Na2Cu2Si4O11·2H2O (P-1): theory against experiment

Volume
- calculated, DFT (r2SCAN): 10.85 Å³/atom
- calculated, r2SCAN+rVV10: 10.68 Å³/atom
- calculated, r2SCAN+U: 10.81 Å³/atom
- experiment: 10.85 Å³/atom (293 K, diffraction)